First-principles data

crystal	space group	system	measured	theory	remark	magnetic moment [μB per atom]
B20 manganese silicide(0 0 1) slab	-	9.0 Å slab	-	GGA-PBE	-	0.8
beta-Mn2V2O7	C2/m	(010) surface, 8.5 Å film	-	DFT-LDA	-	0.9
Fe2 Se1 Te1(11-20) slab	P-6m2	6.0 Å slab	-	GGA-PBE	-	1.1
CdCl2-type nickelous chloride	-	two-dimensional (2D) nanosheet, layer count 1	-	LDA+U	-	0.7
Fe1 Ni1 Pd1(0 1 0) slab	Imm2	8.8 Å slab	-	DFT-LDA	-	1.3
MnSO4	Cmcm	-	-	PBE+U	-	0.8
Cr1 O3 V1	R3c	-	-	r²SCAN+rVV10	not the ground state	1.0
L10 NiFe(1 1 0) slab	-	5.3 Å slab	-	GGA-PBEsol	-	1.7
gaspéite (nickelous carbonate)	-	-	-	r²SCAN	not the ground state	0.4
Fe3Ni	Cmmm	(010) surface, 3.9 Å film	-	GGA-PBEsol	-	2.3
CoNiB	Ima2	(010) surface, 7.4 Å film	-	GGA-PBE	-	0.3
Co3 Ge1 Si2 Ti3	P-6	-	-	GGA-PBEsol	-	0.0
Co1 Fe3 Ni2	C2/m	-	-	GGA-PBEsol	-	1.8
Bi2 I2 Mn1 P2	R-3m	two-dimensional (2D) nanosheet, layer count 1	-	rev-vdW-DF2	-	0.7
fcc elemental iron(0 0 1) slab	Fm-3m	14.0 Å slab	-	revPBE	not the ground state	2.6
Fe3 Ni2	C2/m	-	Fe0.6Ni0.4 (alloy, Fm-3m): saturation moment per atom 1.673 μB (5 K, SQUID magnetometry)	GGA-PBE	-	1.8